DFT results

formula; space group; case; theory; remark; result; experiment
trigonal ordered Mg2Ge0.5Si0.5O4; P3m1; -1.5% (0001) biaxial strain; DFT (PBE); -; "lattice constant a 5.947 Å; lattice constant c 4.933 Å; density 3.582 g/cm³; mean distance to the nearest neighbour 1.815 Å; shortest distance from Mg to its first shell of neighbours 2.026 Å; longest distance from Mg to its first shell of neighbours 2.237 Å"; -
orthorhombic NbWO4; Cmmm; uniaxial strain ε = +2.25% along [001]; DFT (PBE); -; volume 11.8 Å³ per atom; -
L12 AuAg3; Pm-3m; -; r2SCAN meta-GGA; -; bulk modulus 115 GPa; -
rhombohedral ordered Mg0.5Zn0.5O; R-3m; -; RPBE; -; theoretical smallest direct gap 3.064 eV; Mg0.5Zn0.5O (alloy, P63mc): band gap = 4.5 eV (film)
NbWTi2O8; P2/m; +1% biaxial strain in the (010) plane; RPBE; -; theoretical band gap 0.00 eV; -
monoclinic Si2CGe; Cm; -3.6% (010) biaxial strain; AM05; -; density of states within about 0.2 eV of the Fermi level 0.101 states/eV per atom; -
tetragonal Cs2SnCdI6; P4/m; -; DFT (PBE); -; "lattice constant a 8.525 Å; lattice constant c 6.353 Å; density 4.526 g/cm³; mean distance to the nearest neighbour 3.243 Å; shortest distance from Sn to its first shell of neighbours 3.165 Å; longest distance from Sn to its first shell of neighbours 3.176 Å"; -
wurtzite AlN; -; uniaxial strain ε = +1.6% along [0001]; DFT-LDA; -; volume 10.4 Å³ per atom; unstrained AlN (P63mc): volume = 10.43 Å³/atom (diffraction)
monoclinic W7Nb; C2/m; -; RPBE; -; density of states within about 0.2 eV of the Fermi level 0.407 states/eV per atom; -
rhombohedral ZnCl2; R-3m; at 0.5 gigapascals; HSE06@PBE; -; theoretical band gap 5.67 eV; -
tetragonal GdYSi4; I-4m2; -; DFT (PBEsol); -; "lattice constant a 3.952 Å; lattice constant c 14.42 Å; density 5.287 g/cm³; mean distance to the nearest neighbour 2.565 Å"; -
trigonal VAsF; P3m1; -; MS2; -; density of states within about 0.2 eV of the Fermi level 0.554 states/eV per atom; -
YPt2AlP; P4/nmm; -; DFT-LDA; -; density of states within about 0.2 eV of the Fermi level 0.665 states/eV per atom; -
TaNbCN; R-3m; R-3m order with 12% unlike pairs; DFT-LDA; -; density of states within about 0.4 eV of the Fermi level 0.307 states/eV per atom; -
cubic diamond (C); -; ε_biax = +1% in the (111) plane, all other strains zero; DFT (PBEsol); without LO-TO splitting; highest zone-center phonon frequency 1298 cm⁻¹; unstrained C (diamond, Fd-3m): highest zone-centre phonon = 1332 cm⁻¹ (single crystal, T2g, Raman)
orthorhombic ordered Ta0.125Nb0.875C; Fmm2; -; MACE-MPA-0 (machine-learned potential); -; lowest optical phonon at the zone centre (negative if imaginary) 92.05 cm⁻¹; -
osbornite (TiN); -; +1% (001) biaxial strain; DFT (PBEsol); -; "density of states within about 0.2 eV of the Fermi level 0.412 states/eV per atom; mean Fermi velocity 7.185 10⁵ m/s; energy relative to the unstrained cell 3.864 meV/atom; mean in-plane stress, positive in tension 6.620 GPa"; -
Hf2NP; R-3m; on the lattice of Ti2NP; rev-vdW-DF2; -; theoretical band gap 0.00 eV; -
Hf3Zr3N4; Cm; +1% uniaxial strain along [001]; DFT (PBEsol); -; theoretical band gap 0.00 eV; -
AlGaO3; R3c; -; PET-OMAD-S (machine-learned potential); -; lowest optical phonon at the zone centre (negative if imaginary) 191.9 cm⁻¹; -
orthorhombic CoRh2Ni3Al6; Pmm2; -; SevenNet-0 (machine-learned potential); -; formation energy -0.79 eV per atom; -
hexagonal ZrRuC; P-62m; -; DFT (PBE); -; formation energy -0.33 eV per atom; -
monoclinic CaGa2C2; P2/m; -; DFT-LDA; -; density of states within about 0.2 eV of the Fermi level 0.328 states/eV per atom; -
hexagonal SbVBi2I2; P-6m2; lattice fixed to that of SbTaBi2I2; DFT-LDA; -; "density of states within about 0.2 eV of the Fermi level 0.937 states/eV per atom; spin polarisation near the Fermi level 3.93 %; largest spin moment on one atom 1.652 μB"; -